{"formula": "ordered Cd0.5Zn0.5S", "sg": "P3m1, #156", "case": "ordered P3m1 structure with 38% unlike-atom pairs", "xc": "r²SCAN", "average volume per atom [Å³ per atom]": 22.4}
{"formula": "Sn3Sr2BaO6", "sg": "C2, #5", "case": "under biaxial strain of -3.6% in the (001) plane", "xc": "HSE03", "calculated band-gap energy [eV]": 0.58}
{"formula": "NbPF", "sg": "P-6m2, #187", "xc": "PBE+D3(BJ)", "theoretical density [g/cm³]": 5.134, "mean distance to the closest neighbouring atom [Å]": 2.414, "unit-cell parameter a [Å]": 2.893, "mean bond length between the F site and its 3 nearest neighbours [Å]": 2.238}
{"formula": "RuVO4", "sg": "Cmmm", "xc": "AM05", "remark": "doubtful: it includes the strain energy of another functional's geometry", "E_f [eV per atom]": -1.86}
{"formula": "ordered W0.5Mo0.5S2", "sg": "Cc, #9", "xc": "GFN1-xTB (tight binding)", "remark": "doubtful: it relaxed to a cell whose proportions differ from the given one's by over 8%", "average volume per atom [Å³ per atom]": 17.2}
{"formula": "GeSi2O6", "sg": "C222", "xc": "SevenNet-0 (machine-learned potential)", "average volume per atom [Å³ per atom]": 14.9}
{"formula": "HfZrSi2O8", "sg": "C222", "case": "+1% uniaxial strain along [100]", "xc": "HSE06@PBE", "calculated lowest direct bandgap [eV]": 5.498}
{"formula": "Al5Nb", "sg": "P6_322, #182", "xc": "GGA-PBE", "remark": "without LO-TO splitting", "ω_max(Γ) [cm^-1]": 358}
{"formula": "Ti4PtSi3", "sg": "Pm", "case": "-1.5% uniaxial strain along [001]", "xc": "SevenNet-l3i5 (machine-learned potential)", "E_strain [meV atom⁻¹]": 0.838, "σ (uniaxial, tension positive) [GPa]": -1.130}
{"formula": "Pb3Ti2O7", "sg": "I4/mmm", "case": "on the lattice of Pb3Zr2O7", "xc": "GGA-PBEsol", "calculated band-gap energy [eV]": 1.74}
{"formula": "CuSbSe2", "sg": "R3m, #160", "xc": "GGA-PBE", "unit-cell parameter a [Å]": 4.160, "length of lattice vector c [Å]": 21.46, "theoretical density [g/cm³]": 5.316, "mean distance to the closest neighbouring atom [Å]": 2.532}
{"formula": "Pd2Co5Fe", "sg": "P3m1, #156", "xc": "EAM (force field)", "Hill-averaged shear modulus G_H [GPa]": 55.49, "E_Hill [GPa]": 150.3, "elastic stiffness constant C11 [GPa]": 247.9, "elastic stiffness constant C12 [GPa]": 153.4, "elastic stiffness constant C13 [GPa]": 114.5, "elastic stiffness constant C33 [GPa]": 288.4}
{"formula": "GeBi2Sb2Te7", "sg": "P3m1", "xc": "LDA", "remark": "doubtful: it includes the strain energy of another functional's geometry", "E_f [eV per atom]": -0.13}
{"formula": "LiF", "sg": "Fm-3m, #225", "case": "at a pressure of 10 GPa", "expt.": "LiF (rocksalt, Fm-3m) at ambient pressure: melting point 842 °C", "xc": "r²SCAN", "melting point [K]": 1936}
{"formula": "Cs2PtC2", "sg": "P-3m1", "case": "+3% uniaxial strain along [0001]", "expt.": "unstrained Cs2PtC2 (P-3m1): volume 28.71 Å³/atom (diffraction)", "xc": "PET-OMat-S (machine-learned potential)", "average volume per atom [Å³ per atom]": 30.9}
{"formula": "TiSi2O6", "sg": "C2, #5", "xc": "r²SCAN", "calculated band-gap energy [eV]": 4.56}
{"formula": "VHfSe2Te2", "case": "freestanding sheet", "xc": "LDA", "net spin moment [Bohr magnetons per atom]": 0.22}
{"formula": "PtRhRu2", "sg": "P3m1, #156", "xc": "GGA-PBEsol", "remark": "doubtful: the k-mesh, or the interpolation on it, may be too coarse", "DOS near E_F (about ±0.2 eV) [states/eV per atom]": 1.219}
{"formula": "Pt4CuAl10", "sg": "I4/mmm", "case": "+2.4% uniaxial strain along [110]", "xc": "GGA-PBE", "DOS near E_F (about ±0.4 eV) [states/eV per atom]": 0.370, "E_strain [meV atom⁻¹]": 2.625, "σ (uniaxial, tension positive) [GPa]": 2.002}
{"formula": "ordered AuCl0.75Br0.25", "sg": "P4/mmm, #123", "xc": "PW91", "remark": "doubtful: it includes the strain energy of another functional's geometry", "E_f [eV per atom]": 0.13}
{"formula": "TiCs2F6", "sg": "P-3m1, #164", "case": "under biaxial strain of -0.75% in the (0001) plane", "expt.": "unstrained TiCs2F6 (P-3m1): density 4.1 g/cm³; unstrained TiCs2F6 (hexagonal, P-3m1): a = 6.15, c = 4.96 Å (X-ray diffraction)", "xc": "GGA-PBEsol", "unit-cell parameter a [Å]": 6.104, "length of lattice vector c [Å]": 5.037, "theoretical density [g/cm³]": 4.369, "mean distance to the closest neighbouring atom [Å]": 2.148, "shortest Cs–neighbor distance in the first coordination shell [Å]": 3.095, "maximum first-shell Cs–neighbour separation r_max [Å]": 3.247}
{"formula": "Ga5CuS8", "sg": "P-42m, #111", "xc": "PET-OMat-S+D3(BJ) (machine-learned potential)", "elastic stiffness constant C44 [GPa]": 41.76, "VRH Poisson's ratio": 0.232, "aggregate compressional wave velocity V_P [km/s]": 4.923, "polycrystalline shear wave velocity [km/s]": 2.910, "elastic-constant Debye temperature T_D [K]": 352.5}
{"formula": "SnZrBa2O6", "sg": "P4/mmm, #123", "case": "+1% biaxial strain in (001), no Poisson relaxation", "expt.": "unstrained BaZr0.5Sn0.5O3 (alloy, Pm-3m): band gap 4.2 eV (UV-vis diffuse reflectance at room temperature)", "xc": "PW91", "calculated lowest direct bandgap [eV]": 2.332}
{"formula": "TaNb2AsO10", "sg": "Pm", "xc": "GGA-PBE", "calculated band-gap energy [eV]": 1.32}